Simulation summary

HSE06@PBE gives Sr2AlNbO6 (space group P4/mmm) (under uniaxial strain of +1.5% in the [100] direction) a theoretical E_gap of 2.50 eV. r2SCANh predicts that AlIn3O6 (space group R3) has a theoretical E_gap of 3.44 eV. HSE06@PBE gives ZnTe (+1.5% (001) biaxial strain) a theoretical E_gap of 2.05 eV. Experiment gives unstrained ZnTe (F-43m) a band gap of 2.26 eV. RPBE gives K2NiF4-type Ba2ZrO4 (under uniaxial strain of -3% in the [110] direction) a theoretical E_gap of 3.16 eV.